DFT results

- Nb₃CP₂ (space group P3̄m1, no. 164): MACE-MPA-0 (machine-learned potential) cell volume per atom 14.6 Å3/atom
- AsBi₃ (space group Cm, no. 8): rVV10 (remark: without LO-TO splitting) highest phonon wavenumber at q = 0 (without LO–TO splitting) 145 1/cm
- orthorhombic lanthanum titanium trioxide (space group Pnma, no. 62), biaxial ε_∥ = +0.75%, (001) plane: DFT (PBEsol) calculated VBM–CBM gap 0.00 eV; vs lab value: unstrained LaTiO3 (orthorhombic perovskite, Pbnm, Pnma): band gap = 0.2 eV
- Ba₂Mn₂OSe₂F₂ (space group I4/mmm, no. 139), ferromagnetic: DFT (PBEsol) a-axis length 4.234 Å, c 19.31 Å, ρ_calc 5.721 g cm⁻³, average nearest-neighbor distance 2.484 Å; vs lab value: Ba2Mn2OSe2F2 (I4/mmm): a = 4.276, c = 19.592 Å (powder, 295 K, X-ray Rietveld refinement)
- Cd₂InAl₃O₈ (cadmium indium aluminum oxide) (space group Cm, no. 8), biaxial ε_∥ = +4.5%, (001) plane: DFT (PBEsol) effective mass of electrons 0.24 m₀
- trigonal tellurium: PBE+D3(BJ) cell volume per atom 32.1 Å3/atom; vs lab value: volume = 33.94 Å³/atom (diffraction)
- Zr₅C₂N₃ (space group R3̄m, no. 166): AM05+SOC D(E) averaged from about 0.2 eV below to about 0.2 eV above E_F 0.253 states/eV per atom
- K2ReF4Cl2 (space group P4/mmm), at 6 GPa: DFT (PBE) ΔV/V_0 -22.03 %
- TiTaAl₆ intermetallic (space group C2/m, no. 12), biaxial ε_∥ = -1%, (001) plane: DFT (PBEsol) maximum first-shell Ti–neighbour separation r_max 2.871 Å, lattice strain Δd/d_0 of the (001) planes 0.610 %
- PbB₂CGe (space group Ima2, no. 46): DFT (PBEsol) cell volume per atom 15.7 Å3/atom
- WO3 (space group Pm-3m): r2SCAN meta-GGA (remark: doubtful: it includes the strain energy of another functional's geometry) heat of formation -2.22 eV/atom; vs lab value: formation enthalpy = -843 kJ/mol (ReO3 type)
- Li₃Ag intermetallic (space group Fm3̄m, no. 225): r2SCAN+D3(BJ) cell volume per atom 16.1 Å3/atom
- perovskite-type rubidium niobate (space group Amm2, no. 38): DFT (PBE) calculated minimum direct band gap 3.015 eV
- half-Heusler NbCoSb (space group F4̄3m, no. 216), biaxial ε_∥ = +2.4%, (001) plane: vdW-DF2 cell volume per atom 20.0 Å3/atom
- TiSiO₄ (titanium orthosilicate) (space group P2₁, no. 4): DFT (PBE) heat of formation -2.83 eV/atom
- Ta₂S₅ (tantalum sulfide) (space group Pmmn, no. 59): DFT (PBEsol) (remark: doubtful) static dielectric constant 15.2
- Ca₃Ce₃CdPb intermetallic (space group R3̄m, no. 166): DFT (PBEsol) cell volume per atom 28.7 Å3/atom
- AlBNP (space group P6̄m2, no. 187): r2SCAN+D3(BJ) cell volume per atom 14.7 Å3/atom
- AuCo₂Sn intermetallic (space group P6̄m2, no. 187): SevenNet-l3i5 (machine-learned potential) c44 46.03 GPa, Hill-averaged Poisson ratio 0.403
- Cd₂SSe (space group P4/mmm, no. 123), +0.8% uniaxial strain parallel to [001]: PBEsol+SOC cell volume per atom 21.1 Å3/atom
- LaBiAl₂O₆ (lanthanum bismuth aluminum oxide) (space group P4/mmm, no. 123), in the unit cell of LaYAl₂O₆: DFT (PBE) average nearest-neighbor distance 2.037 Å, ⟨d⟩ from the Bi site to its 12 NNs 2.665 Å
- K₈SeO₃ (space group Pm3̄m, no. 221): WC direction-averaged hole mass m_h (harmonic mean) 4.333 m₀
- hexagonal boron nitride, biaxial ε_∥ = +3%, (0001) plane: rev-vdW-DF2 calculated VBM–CBM gap 3.29 eV; vs lab value: unstrained BN (hexagonal, P63/mmc): band gap = 6.4 eV (approximate)
- cubic BaTiO3 (space group Pm-3m), -3% biaxial strain in the (110) plane: rigid-ion Morse (force field) cell volume per atom 12.3 Å3/atom; vs lab value: unstrained BaTiO3 (Pm-3m): volume = 12.86 Å³/atom (diffraction)